When CaYSbS (P4/mmm, tetragonal) is calculated with SevenNet-0 (machine-learned potential), the Hill shear modulus is 24.67 GPa, the VRH-averaged elastic modulus E is 63.97 GPa, the c11 is 83.34 GPa, the c12 is 53.16 GPa, the c13 is 21.30 GPa and the c33 is 112.9 GPa.
When CoMg5O6 (P3m1, trigonal) is calculated with CHGNet 0.3.0 (machine-learned potential), the Hill shear modulus is 31.86 GPa, the VRH-averaged elastic modulus E is 86.41 GPa, the c11 is 153.7 GPa, the c12 is 86.30 GPa, the c13 is 81.19 GPa and the c33 is 111.5 GPa.
When Hf3N4 (I-43d) is calculated with LDA, the Hill shear modulus is 16.64 GPa, the VRH-averaged elastic modulus E is 47.88 GPa, the c11 is 133.4 GPa, the c12 is 129.0 GPa and the c44 is 45.39 GPa.
We ran PBEsol+D3 on CsGeCl3 (R3m, rhombohedral) (remark: doubtful: this method may have relaxed the cell to another structure than the given one) and found that its Hill shear modulus is 17.66 GPa, its VRH-averaged elastic modulus E is 43.43 GPa, its c11 is 50.03 GPa, its c12 is 14.23 GPa and its c13 is 17.51 GPa.
When anti-La2O3-type Mg3Sb2 is calculated with r²SCAN+D3(BJ), the Hill shear modulus is 21.55 GPa, the VRH-averaged elastic modulus E is 56.33 GPa, the c11 is 85.45 GPa, the c12 is 41.92 GPa and the c13 is 23.10 GPa. As measured, it has a shear modulus of 15.7 GPa (resonant ultrasound spectroscopy) and a Young's modulus of 41 GPa (approximate value).
When ordered SbTe0.5Se0.5 (P3m1, trigonal) (cell parameters taken from Bi2TeSe) is calculated with PBE+D3(BJ), the Hill shear modulus is 17.90 GPa, the VRH-averaged elastic modulus E is 41.78 GPa, the c11 is 66.34 GPa, the c12 is 13.49 GPa, the c13 is 11.21 GPa and the c33 is 18.50 GPa.
When LiCdSn (P63/mmc, hexagonal) is calculated with PET-OMAD-S (machine-learned potential), the Hill shear modulus is 14.27 GPa, the VRH-averaged elastic modulus E is 39.22 GPa, the c11 is 83.51 GPa, the c12 is 56.84 GPa, the c13 is 27.00 GPa and the c33 is 83.85 GPa.
We ran MACE-MPA-0 (machine-learned potential) on ordered Al0.6In0.4N (R-3m, rhombohedral) and found that its Hill shear modulus is 129.9 GPa, its VRH-averaged elastic modulus E is 327.1 GPa, its c11 is 413.5 GPa, its c12 is 159.6 GPa, its c13 is 100.5 GPa and its c33 is 485.2 GPa.